Computed values

Compound  Symmetry  System  Method  Remark  Result  measured
tetragonal AgGa3As2Te2  #115  -  DFT-LDA  -  lowest Γ-point phonon frequency excluding acoustic modes (imaginary reported as negative) 27.43 cm-1  -
tetragonal TaMoSi2As2  #99  -  r²SCAN  -  ρ0 × λ (∥ c) 29.11 10⁻¹⁶ Ω m²  -
4H-Ge  -  started as P63/mmc  r²SCAN  -  ΔE vs. the cubic diamond phase 11.94 meV atom⁻¹  -
PdCuAsO  P4/nmm  -  r²SCAN  -  V/N 16.5 Å^3/atom  -
zincblende CdO  -  at 9 GPa  SCAN  -  V/N 15.1 Å^3/atom  CdO (Fm-3m) at ambient pressure: volume 12.94 Å³/atom (diffraction)
Ba3Ca3Bi2SbH3  R32  at 4 GPa  HSE03  -  calculated smallest valence-to-conduction band gap at the same k-point 0.858 eV  -
tetragonal BiSbNb2O8  #82  -  SevenNet-0 (machine-learned potential)  doubtful: the cell and its end members may not have kept one structure  ΔH_mix relative to BiNbO4 (I41/a) and SbNbO4 (I41/a) 0.060 meV atom⁻¹  -
monoclinic Sc2Zn3Al  #8  -  r²SCAN  -  DOS near EF (about ±0.2 eV) 0.644 states/eV per atom; orientationally averaged unscreened plasma frequency 4.058 eV; product of resistivity and electron mean free path, averaged over directions 13.86 10⁻¹⁶ Ω m²  -
tetragonal LaPtSiN  #129  -  GGA-PBEsol  without LO-TO splitting  highest-frequency Γ mode without LO–TO splitting 814 cm-1  -
cubic Mn6Zn2CN  #225  -  r²SCAN  doubtful: two programs disagree under PBEsol  DOS near EF (about ±0.4 eV) 0.381 states/eV per atom; largest local spin magnetic moment μ_spin 3.311 μ_B  -
orthorhombic Cu2MnSiSe2Te2  #42  -  GGA-PBEsol  -  total magnetic moment per atom 0.62 μ_B/atom  -
tetragonal MgGdPtGe2  #119  -  r²SCAN  -  E_form -0.82 eV/atom  -
tetragonal LaY3Sc4Sb4  #107  -  GGA-PBEsol  -  E_form -0.92 eV/atom  -
tetragonal CuCd2GaSe4  #82  -2.4% biaxial strain in the (110) plane  DD-r2SCANH  -  calculated smallest valence-to-conduction band gap at the same k-point 1.260 eV  -
tetragonal Pt4Zn  #87  -  r²SCAN  -  E_form -0.26 eV/atom  -
CoPtGe  F-43m  on the lattice of RhPtGe  HSE  -  calculated band gap 0.00 eV  -